First-principles data

wurtzite-derived Mg₂PN₃, -2% equibiaxial strain in (100) by PBEsol (remark: without LO-TO splitting) -> highest zone-center phonon 994 cm⁻¹
Be₄CdSSe₄ [Imm2] by PBEsol (remark: without LO-TO splitting) -> highest zone-center phonon 561 cm⁻¹
MgZn2WAs4 [I-42m] by PBEsol (remark: without LO-TO splitting) -> highest zone-center phonon 272 cm⁻¹
LaCu [Cmcm] by r2SCAN (remark: without LO-TO splitting) -> highest zone-center phonon 152 cm⁻¹
hexagonal perovskite Ba₅Ta₄O₁₅, under uniaxial strain of +1.6% in the [11̄00] direction, other dimensions fixed by r2SCAN (remark: without LO-TO splitting) -> highest zone-center phonon 854 cm⁻¹
NaAg₂TlCl₆ [R3] by WC (remark: without LO-TO splitting) -> highest zone-center phonon 228 cm⁻¹
Na₃TeO₃F₃ [R3], at 6 gigapascals by r2SCAN (remark: without LO-TO splitting) -> highest zone-center phonon 826 cm⁻¹
Ba₂ZrTiO₆ [Fm3̄m], [111] axis strained uniaxially by -0.75% by PBEsol (remark: without LO-TO splitting) -> highest zone-center phonon 783 cm⁻¹
ZrCuIn [F4̄3m] by GAM (remark: without LO-TO splitting) -> highest zone-center phonon 212 cm⁻¹
HfTiSe₂Te₂ [Pm], (100)-plane biaxial strain: +1.5%, cell clamped out of plane by rVV10 (remark: without LO-TO splitting) -> highest zone-center phonon 242 cm⁻¹
Cr3Si-type Mo₃Sn, (110)-plane biaxial strain: +1.6%, cell clamped out of plane by HSE06 (remark: without LO-TO splitting) -> highest zone-center phonon 236 cm⁻¹
niobium diphosphide (NbP₂) [C2/m], -0.5% equibiaxial strain in (001) by PET-OMat-S (machine-learned potential) (remark: without LO-TO splitting) -> highest zone-center phonon 390 cm⁻¹
Sb₂Se₂Te [R3̄m] by vdW-DF3-opt1 (remark: without LO-TO splitting) -> highest zone-center phonon 186 cm⁻¹
ordered Ba₀.₂₅Ca₀.₇₅Se [P4/mmm] by PET-MAD-S 1.6 (machine-learned potential) (remark: without LO-TO splitting) -> highest zone-center phonon 235 cm⁻¹
TiCoGe [P6̄2m], [112̄0] axis strained uniaxially by -3.6% by PET-OMat-S (machine-learned potential) (remark: without LO-TO splitting) -> highest zone-center phonon 316 cm⁻¹
Co₂PdSi₂ [P4/mbm] by SevenNet-0 (machine-learned potential) (remark: without LO-TO splitting) -> highest zone-center phonon 383 cm⁻¹
CaZn₂TeO₆ [R3] by r2SCAN (remark: without LO-TO splitting) -> highest zone-center phonon 718 cm⁻¹
Rh₂PtCuAl₄ [R3̄m] by HSE06 (remark: without LO-TO splitting) -> highest zone-center phonon 327 cm⁻¹
Ca2Mg3Ag [R-3m] by PBEsol (remark: without LO-TO splitting) -> highest zone-center phonon 303 cm⁻¹
ordered HgS₀.₄Te₀.₆ [I4̄m2] by PBEsol (remark: without LO-TO splitting) -> highest zone-center phonon 235 cm⁻¹
Pd₂Ag₂Al [I4/mmm], [100], [001] shear strain component = +1.5% by PET-OMat-S (machine-learned potential) (remark: without LO-TO splitting) -> highest zone-center phonon 307 cm⁻¹
scheelite-type strontium molybdate [I4₁/a], (100)-plane biaxial strain: +4.5%, cell clamped out of plane by r2SCAN (remark: without LO-TO splitting) -> highest zone-center phonon 884 cm⁻¹; vs expt.: unstrained SrMoO4 (I41/a): highest zone-centre phonon = 888 cm⁻¹ (spontaneous Raman)
BaAuIn₃ [I4mm], -1% equibiaxial strain in (110) by HSE06 (remark: without LO-TO splitting) -> highest zone-center phonon 151 cm⁻¹
CsMgBeBr₅ [P1] by PBEsol (remark: without LO-TO splitting) -> highest zone-center phonon 553 cm⁻¹
K₂Li₂ZrSe₄ [C2/m] by HSE06 (remark: without LO-TO splitting) -> highest zone-center phonon 421 cm⁻¹
Ti2Ni [I4/mmm], on the lattice of Ti2Pd by r2SCAN (remark: without LO-TO splitting) -> highest zone-center phonon 283 cm⁻¹
Bi3S3O2 [I4/mmm], -1.5% uniaxial strain along [100] by r2SCAN+D3(BJ) (remark: without LO-TO splitting) -> highest zone-center phonon 533 cm⁻¹
Li₂LaGaO₄ [I4̄2m] by PBEsol (remark: without LO-TO splitting) -> highest zone-center phonon 608 cm⁻¹
CsSrH2F [P4/mmm], on the lattice of CsCaH2F by r2SCAN+D3(BJ)-ATM (remark: without LO-TO splitting) -> highest zone-center phonon 1342 cm⁻¹
AuTlBr4 [C2/m] by rVV10 (remark: without LO-TO splitting) -> highest zone-center phonon 222 cm⁻¹
Sc3In2Al2N7 [R-3m], +2% biaxial strain in the (0001) plane, other dimensions held by PET-OMat-S (machine-learned potential) (remark: without LO-TO splitting) -> highest zone-center phonon 622 cm⁻¹
Ge₃SeTe₂ [P3m1] by HSE06 (remark: without LO-TO splitting) -> highest zone-center phonon 196 cm⁻¹